Computed values

According to r2SCAN+rVV10, a (21̄1̄2)-oriented Cl6 Sn1 Zn1 surface in P312 has a surface formation energy of 0.23 J/m^2. At the r2SCAN level, NaZn25S25Cl in R3 shows a volumetric mass density of 4.01 g/cm³, an E_compound − E_competing phases of 34 meV/atom and a cohesive energy per atom of 3.16 eV/atom. According to r2SCAN, Cu2 Ra1 S2 in C2/m has a volumetric mass density of 6.51 g/cm³, an E_compound − E_competing phases of 39 meV/atom and a cohesive energy per atom of 4.08 eV/atom. According to r2SCAN, Al5 Ga1 Ge1 Mn3 in Cmcm has a volumetric mass density of 4.92 g/cm³, an E_compound − E_competing phases of 59 meV/atom, a cohesive energy per atom of 3.61 eV/atom and a D(EF) of 0.39 per eV per atom. At the r2SCAN level, a (0 0 1)-oriented Cu1 Ge1 P2 surface in I4̄2d (alternate slab termination) shows a surface formation energy of 0.95 J/m^2. At the r2SCAN level, Er1 Ni2 Sn1 in Fm3̄m shows an average volume per atom of 16.3 Å3/atom. According to r2SCAN, Cu5 S9 Zn6 in P3m1 has a formation enthalpy of -0.67 eV/atom. According to BEEF-vdW, Cu4 Pd1 Sm1 in R3m has a volumetric mass density of 8.76 g/cm³ and a D(EF) of 0.58 per eV per atom. At the HSE06+D3 level, ZrNCl (zirconium nitride chloride) in R3̄m shows a calculated bandgap energy of 2.72 eV. In the lab, ZrNCl (R-3m) shows a band gap of 3.0 eV. According to r2SCAN, Ac1 Al6 La1 in P6̄m2 has an average volume per atom of 23.5 Å3/atom. According to r2SCAN, a (101̄2)-oriented B2 La1 Rh3 surface in P6/mmm has a surface formation energy of 1.65 J/m^2. At the r2SCAN level, Si: silicon with 2 P added and 3 Si removed, in charge state +1, structure fa2a34 shows an E − E_start of -0.89 eV.